First-principles data

trigonal NbW₂S₃Se₃ [P3m1] by HSEsol => mean density of states in a window of roughly ±0.2 eV centred on E_F 0.208 states/eV per atom
hexagonal URhIn [P-62m] by PBEsol => mean density of states in a window of roughly ±0.2 eV centred on E_F 1.988 states/eV per atom, spin polarisation near the Fermi level 57.83 %, largest single-site spin moment (m_max) 1.710 Bohr magnetons
Cu6Pd2BiSb [P-6m2], on the lattice of Cu6In2BiSb by LDA (remark: doubtful: the k-mesh, or the interpolation on it, may be too coarse) => mean density of states in a window of roughly ±0.2 eV centred on E_F 0.364 states/eV per atom
orthorhombic CoReO₄ [Cmmm] by PBEsol => mean density of states in a window of roughly ±0.2 eV centred on E_F 0.394 states/eV per atom
AlB2-type CrB₂, (0001) plane strained biaxially by +3%, remaining dimensions unchanged by HSE06 => mean density of states in a window of roughly ±0.2 eV centred on E_F 0.172 states/eV per atom, spin polarisation near the Fermi level 7.34 %, largest single-site spin moment (m_max) 2.426 Bohr magnetons; vs measured: unstrained CrB2 (hexagonal C32 (AlB2-type), P6/mmm): ordered moment = 0.5 μB (single crystal, for Cr, neutron scattering)
orthorhombic CoMnO₂F₂ [Cmmm] by r²SCAN (remark: not the ground state) => mean density of states in a window of roughly ±0.2 eV centred on E_F 0.284 states/eV per atom, spin polarisation near the Fermi level 10.42 %, largest single-site spin moment (m_max) 3.481 Bohr magnetons
rhombohedral Co₂In₂SnSb [R3m] by r2SCAN+rVV10 => mean density of states in a window of roughly ±0.2 eV centred on E_F 0.660 states/eV per atom
orthorhombic ZrNbCN [Pmma] by HISS => mean density of states in a window of roughly ±0.2 eV centred on E_F 0.155 states/eV per atom
Sb3Se4 [R-3m] by LDA => mean density of states in a window of roughly ±0.2 eV centred on E_F 0.441 states/eV per atom
rhombohedral Ni₃AgCu₂Sb₂ [R3m] by PBEsol => mean density of states in a window of roughly ±0.2 eV centred on E_F 0.520 states/eV per atom
MnIr2 [C2/m] by PBEsol (remark: not the ground state; doubtful) => mean density of states in a window of roughly ±0.2 eV centred on E_F 0.934 states/eV per atom, G_VRH 196.3 GPa, E_VRH 499.5 GPa, isotropic Poisson ratio (VRH) 0.272, polycrystalline longitudinal sound velocity 5.759 km/s, polycrystalline transverse sound velocity 3.223 km/s
Z-phase NbCrN by HSE06 => mean density of states in a window of roughly ±0.2 eV centred on E_F 0.274 states/eV per atom
rhombohedral TcCuF₆ [R-3] by r²SCAN (remark: doubtful: the average over energy may be far from the value at the Fermi level itself, and can even change the other way) => mean density of states in a window of roughly ±0.2 eV centred on E_F 1.492 states/eV per atom
tetragonal MoIrCo₆ [P4/mmm] by SOGGA => mean density of states in a window of roughly ±0.2 eV centred on E_F 1.347 states/eV per atom, spin polarisation near the Fermi level 6.83 %, largest single-site spin moment (m_max) 1.060 Bohr magnetons
hexagonal WAu₅ [P-62m], +2.4% isotropic strain within the (0001) plane by MN12-L => mean density of states in a window of roughly ±0.2 eV centred on E_F 0.524 states/eV per atom
TiFe4Zn [F-43m], -0.8% biaxial strain in the (110) plane by r²SCAN (remark: doubtful) => mean density of states in a window of roughly ±0.2 eV centred on E_F 0.573 states/eV per atom, spin polarisation near the Fermi level -22.07 %, largest single-site spin moment (m_max) 2.047 Bohr magnetons